Calculated properties

formula & symmetry & system & theory & result & experiment \\
\hline
Y3Pd & Pnma & - & r²SCAN & V/N 28.2 Å3/atom & - \\
RbPb2Cl5 & I4/mcm & - & r2SCAN+rVV10 & V/N 27.8 Å3/atom & - \\
NaCuHfSe$_3$ & Cmcm & - & HSE & calculated minimum direct band gap 1.13 eV; ρ 6.28 g cm⁻³; formation energy with respect to competing phases 18 meV per atom & NaCuHfSe3 (P21/m): band gap = 1.3 eV (powder, diffuse reflectance) \\
NbMoIr$_5$Pt & Amm2 & - & r2SCAN with spin-orbit coupling & mean spin-splitting energy ⟨ΔE⟩ at E$_F$ (r²SCAN) 51 meV & - \\
TlHgF$_2$ & C2/m & - & rev-vdW-DF2 & ρ 8.58 g cm⁻³; formation energy with respect to competing phases 36 meV per atom & - \\
PrB$_2$C$_2$ & I4/mcm & - & PBEsol, at 300 K with vibrations & PBEsol volume at 300 K including vibrational effects 11.19 Å3/atom & PrB2C2 (P4/mbm): volume = 11.07 Å³/atom (diffraction) \\
Cs$_2$PbB$_2$O$_5$ & C2 & - & r2SCAN, of the electrons alone, at long wavelengths & optical refractive index 1.709; birefringence 0.087 & - \\
CaLa$_2$Si$_2$Te$_2$ & P-3m1 & - & r²SCAN & magnetization M 0.00 μB/atom & - \\
anatase-type ZrO2 & I41/amd & - & r2SCAN+rVV10 & E$_{form}$ -3.73 eV atom⁻¹ & ZrO2 (phase not stated): formation enthalpy = -259 kcal/mol (298 K) \\
Cu$_3$VO$_4$ & Pmn2$_1$ & - & r²SCAN & calculated minimum direct band gap 1.08 eV & Cu3VO4 (I-42m): optical gap = 1.17 eV (roughly, at an unstated temperature, by diffuse reflectance, on a powder) \\
NaTcSiO$_6$ & F-43m & - & r²SCAN & magnetization M 0.00 μB/atom & - \\
VMoRuGa & F-43m & wavelength: 633, thickness: 10 & PBEsol, from the optical spectrum & ħω_p (Drude) 4.31 eV & - \\